Formula  Symmetry  System  Theory  Remark  Result  measured
Al2NP  P3m1  -  MACE-MPA-0 (machine-learned potential)  -  volume 15.2 Å³/atom  -
ZnNaP  P4/nmm  +3% axial strain in the [001] direction  HSE06@PBE  -  computed smallest direct gap 1.784 eV  -
Ba3Ir2NiO9  P63/mmc  -  PBE+U  -  magnetic moment 0.00 μB/atom  -
Pd2HoCa  Fm-3m  -  DFT (PBEsol)  not the ground state  magnetic moment 0.91 μB/atom  -
Hf2LaKS6  P4/mmm  -  DFT (r2SCAN)  without LO-TO splitting  highest zone-center phonon 446 cm-1  -
SnPdCuAg  F-43m  -  DFT (PBEsol)  -  formation energy -0.16 eV/atom  -
titanium(IV) oxide (TiO2)  P42/nmc  -  DFT (PBEsol)  -  density 4.574 g/cm³; mean distance to the nearest neighbour 1.886 Å; lattice constant a 3.361 Å; lattice constant c 5.132 Å; shortest distance from Ti to another atom 1.886 Å  TiO2 (rutile, P42/mnm): density 4.26 g/cm³ (white pigment)
HfZrS2Se2  P-3m1  +3% uniaxial strain along [1-100]  PBE+D3(BJ)  doubtful: the gap is so narrow that the bands may be crossed or inverted  computed smallest direct gap 0.486 eV  -
tantalum trialuminide (TaAl3)  I4/mmm  fixed VAl3 cell  DFT (PBE)  -  elastic constant C33 355.0 GPa; elastic constant C44 133.9 GPa; Poisson's ratio (Hill average) 0.209; longitudinal speed of sound in a polycrystal 6.909 km/s; transverse speed of sound in a polycrystal 4.188 km/s; elastic Debye temperature 561.9 K  -
Zn2KBO3Cl2  R32  (0001) in-plane biaxial strain of +1.6%, no out-of-plane cell relaxation  HSE06@PBE  -  computed band gap 5.68 eV  unstrained Zn2KBO3Cl2 (R32): optical gap 6.39 eV (UV absorption)
MgCaLi4Si2  R3m  under biaxial strain of -2% in the (0001) plane  DFT (PBEsol)  -  lattice constant a 4.399 Å; lattice constant c 25.93 Å; density 1.701 g/cm³; mean distance to the nearest neighbour 2.616 Å; shortest distance from Ca to its first shell of neighbours 2.852 Å; longest distance from Ca to its first shell of neighbours 3.353 Å  -
KScZr2O6  P4/mmm  -  SevenNet-l3i5 (machine-learned potential)  -  volume 14.0 Å³/atom  -
InGaS2  P-6m2  +1.5% biaxial strain in the (0001) plane  r²SCAN+rVV10  without LO-TO splitting  highest zone-center phonon 334 cm-1  -
SnSi4Ge5  Cm  -0.75% axial strain in the [010] direction  DFT (PBEsol)  -  volume 22.4 Å³/atom  -
sodium trichloromercurate (NaHgCl3)  Pm-3m  -  PET-MAD-S 1.6 (machine-learned potential)  -  formation energy -1.12 eV/atom  -
SnMg6Sb  Amm2  -  DFT (PBEsol)  -  volume 23.0 Å³/atom  -